Formula, Symmetry, observed, Functional, Result
N3TaZn2, No. 36, "N3TaZn2 (alloy, P63mc): band gap = 2.4 eV (film, UV-Vis absorption)", an optimally tuned hybrid with spin-orbit coupling, theoretical E_gap 3.60 eV
CsO8Ti5, No. 1, -, r2SCAN, net spin moment 0.00 μB/atom